{"compound": "M'-lutetium orthotantalate", "space_group": "P2/c, No. 13", "method": "r²SCAN", "electronic permittivity": 4.40, "lowest optical vibration at Γ [cm⁻¹]": 93, "highest vibration at Γ, with the longitudinal shift [cm⁻¹]": 829, "measured": "electronic permittivity = 4.18 (M'-type fergusonite, P2/a, ceramic, 300 K, infrared reflectivity fit)"}
{"compound": "NaAu3Se2", "space_group": "P-3m1, No. 164", "method": "r²SCAN", "volume [Å³/atom]": 27}
{"compound": "RbFeS2", "space_group": "Immm, No. 71", "method": "r²SCAN+rVV10, averaged at 300 K", "mean hole mass [mₑ]": 1.18}
{"compound": "CaPdH2", "space_group": "P4/mmm, No. 123", "method": "r²SCAN+rVV10", "highest plasma frequency of any direction [eV]": 6.53, "difference between the highest and the lowest plasma frequency [eV]": 1.75}
{"compound": "Ba2SrTaO5(OH)", "space_group": "P1", "method": "DD-r²SCANH with spin-orbit coupling", "excess of the least direct gap over the band gap by DD-r2SCANH [eV]": 0.08}
{"compound": "Cs3AsO4", "space_group": "Imm2", "method": "PBE0", "net magnetic moment [μB/atom]": 0.0}
{"compound": "PtCu7", "space_group": "Fm-3m", "method": "r²SCAN+rVV10", "density [g/cm³]": 11.18, "energy above competing phases [meV/atom]": -6, "cohesive energy [eV/atom]": 4.46, "states at Fermi level [per eV per atom]": 0.24}
{"compound": "Li3SeCl", "space_group": "R3m", "method": "r²SCAN+rVV10", "density [g/cm³]": 2.34, "energy above competing phases [meV/atom]": 51, "cohesive energy [eV/atom]": 3.43}
{"compound": "ThRu2P2", "space_group": "I4/mmm, No. 139", "method": "GGA-PBEsol", "logarithmic mean energy of the phonons that couple [meV]": 18.8, "London penetration depth without defects [nm]": 62, "coherence length without defects [nm]": 1331, "product of λ and the phonons' mean square energy [meV²]": 250, "thermodynamic critical field at 0 K [mT]": 3}
{"compound": "MgGa2Te4", "space_group": "P-42m", "system": "temperature: 300, carriers: electrons, doping: 19", "method": "phonons at Γ and the response to a field (r²SCAN+rVV10)", "static permittivity, as AMSET was given it": 10.6, "polar phonon's effective energy [meV]": 25}
{"compound": "LuIr2In", "space_group": "Fm-3m, No. 225", "method": "a learned potential, Reuss's bound at 300 K, on a structure that the potential relaxed and DFT didn't", "Reuss bulk modulus at 300 K by a learned potential [GPa]": 173.7}
{"compound": "Pd3Tl2Se2", "space_group": "R-3m", "method": "r²SCAN", "phonon-limited resistivity at 300 K [μΩ cm]": 79}